linear response in r2SCAN predicts that AcIr3Ga2 (space group P6/mmm) has an electron-phonon coupling parameter λ_el-ph of 0.79.
r2SCAN+rVV10 predicts that Ca3Nb6O11 (space group P-3m1) has a maximum M_2 (longitudinal acoustic mode) of 1.50 10⁻¹⁵ s³/kg, a max. Brillouin FOM (n⁷p²/ρv) of 161 10⁻⁹ m² s/kg, a pressure dependence of the mean index of refraction d⟨n⟩/dP of 2.34 10⁻³ per GPa and a maximum stress-optic constant C of 6.12 per TPa.
r2SCANh predicts that LaAsO4 (space group I41/a) has a calculated band gap of 6.10 eV.
r2SCAN meta-GGA predicts that InV2O5 (space group Cmcm) has a Λ at κ_cum/κ_L = 0.5 (r2SCAN phonon BTE, 300 K) of 23.7 nm, a r2SCAN BTE 4ph share of heat-carrying phonon scattering at T = 300 K of 10.2 % and a fraction of bulk lattice thermal conductivity retained at a grain size of 50 nm at 300 K (r2SCAN) of 63 %.
r2SCAN+rVV10 gives In5Te (space group Cm) a formation enthalpy of -0.08 eV atom⁻¹.
r2SCAN+rVV10 gives Bi4O7 (space group P-1) a highest pure quadrupole resonance frequency of bismuth-209 of 84.5 MHz.
r2SCAN meta-GGA predicts that an AgCuZnSiTe4(102) slab (space group I-4) has a surface energy σ of 0.39 J m⁻².
Measurements on BaZnAsF (P4/nmm) find a bulk modulus of 56 GPa (powder, synchrotron XRD in a diamond anvil cell to 17.5 GPa). r2SCAN+rVV10 gives BaZnAsF (space group P4/nmm) a bulk modulus of 58 GPa.
r2SCAN+rVV10 with independent particles and HSE06's gap, at long wavelengths predicts that Cs2BeO2 (space group P21/c) has a static birefringence Δn (IPA) of 0.048 and a n(0) (IPA) of 1.76.
r2SCAN meta-GGA predicts that SrGe2 (space group Pnma) has a maximum M_2 (longitudinal acoustic mode) of 383.34 10⁻¹⁵ s³/kg, a max. Brillouin FOM (n⁷p²/ρv) of 15459 10⁻⁹ m² s/kg, a pressure dependence of the mean index of refraction d⟨n⟩/dP of 79.40 10⁻³ per GPa and a maximum stress-optic constant C of 55.1 per TPa.
r2SCAN meta-GGA predicts that Mg2Sn2AsP3 (space group C2) (gap: own, wavelength: 1550, thickness: 500) has a calculated optical absorption edge minus bandgap of 0.10 eV, a calculated Kane energy at the minimum direct band gap of 3.66 eV, an index of refraction n for 1550 nm light of 2.89 and a Δn at 1550 nm of 0.042.
derived from AMSET without the carriers' screening of phonons (r2SCAN's bands fitted to HSE06's, with spin-orbit coupling), and from the phonons' Boltzmann equation (r2SCAN+rVV10) gives CuZn2GaS4 (space group I-42m) a maximum n-type thermoelectric figure of merit at 600 K (κ_L scaled from 300 K) of 0.035.
Measurements on ZnGeP2 (I-42d) find a volume of 20.05 Å³/atom (diffraction). r2SCAN meta-GGA gives chalcopyrite-type zinc germanium diphosphide a volume per atom of 19.9 A^3/atom.
GW (G0W0 from r2SCAN) gives Ca2Ti3O8 (space group C2/m) a calculated band gap of 4.89 eV.
a Pourbaix diagram (r2SCAN, with tabulated energies of ions and oxides) predicts that NdGeSi (space group Imma) (pH: 7) has a Pourbaix decomposition energy at pH 7 and 1.23 V of 7.43 eV atom⁻¹, a fraction of non-O, non-H atoms dissolved or released as gas at pH 7 and 1.23 V of 100 % and a volume of O-bearing solid corrosion products normalized to the volume of material consumed (pH 7, 1.23 V) of 0.0.
r2SCAN with the coupling to phonons predicts that TiCu5 (space group F-43m) has an electronic heat capacity coefficient calculated with r2SCAN, after any correction for spin-orbit interaction of 23.35 mJ/(mol K²).
r2SCANh predicts that Ca3Pb2O7 (space group Cmc21) has an ε_s of 18.1.
r2SCAN+U predicts that Gd3FeO6 (space group Cmc2_1) has a Λ_50 (r2SCAN+U phonon BTE, 300 K) of 60.2 nm and a 4-phonon to total scattering rate ratio τ_4ph⁻¹/τ_tot⁻¹ for heat-carrying modes (phonon BTE, r2SCAN+U, 300 K) of 5.0 %.
r2SCAN meta-GGA gives Ca2Pd6Be (space group Fm-3m) a formation enthalpy of -0.66 eV atom⁻¹.
DFT (PBEsol) predicts that La2YIr (space group Pnma) has a formation enthalpy of -0.45 eV atom⁻¹.
r2SCAN meta-GGA predicts that Lu3Mg2CrS8 (space group R-3m) has a highest Γ-point phonon frequency without LO–TO splitting of 378 cm-1, a strongest IR peak intensity normalized to the sum of all IR intensities of 33 %, an integrated intensity of the strongest infrared band of 1920 km/mol per formula unit, a volume-normalised total infrared band strength of 18.92 km/mol per Å³ and a ν (strongest IR line) of 210 cm-1.
r2SCAN meta-GGA gives Sc5AsS4 (space group Immm) a bulk modulus of 102 GPa.
r2SCAN meta-GGA gives YZr2N3 (space group I4/mmm) a volume per atom of 12.8 A^3/atom.
r2SCANh predicts that CaGe2O5 (space group P-1) has a high-frequency dielectric constant ε_∞ of 3.40, a frequency of the softest optical mode at the Brillouin-zone center of 103 cm-1 and a highest optical phonon frequency for q → 0 including the nonanalytic term of 896 cm-1.
r2SCAN+U gives K3V3O8 (space group P-3m1) a crystallographic density D_x of 3.25 g/cm^3 and a decomposition energy ΔE_d (compound minus competing phases) of -18 meV per atom.
r2SCAN+rVV10 gives the (11-1) surface of NaInSi2O6 (space group C2/c) an ionisation energy of 6.54 eV.
r2SCAN meta-GGA gives BiInTa2O8 (space group P-1) a formation enthalpy of -2.50 eV atom⁻¹.
r2SCANh gives Ba3ZnO4 (space group R-3c) a high-frequency dielectric constant ε_∞ of 3.80, a frequency of the softest optical mode at the Brillouin-zone center of 60 cm-1 and a highest optical phonon frequency for q → 0 including the nonanalytic term of 600 cm-1.
the bands' velocities (r2SCAN, with PBEsol's spin-orbit correction) gives Hf6ON2 (space group P-31m) (spin-orbit: if heavy) an intraband plasma energy at the r2SCAN level of 3.28 eV.
r2SCAN+rVV10 gives a SbTe3(113) slab (space group P4/mmm) a surface energy σ of 0.33 J m⁻².
r2SCAN meta-GGA gives Cu5Ge (space group R32) a net magnetization of 0.00 Bohr magnetons per atom.
HSE06 hybrid DFT predicts that BaSrLuBiO6 (space group Pc) has a volume per atom of 15.0 A^3/atom.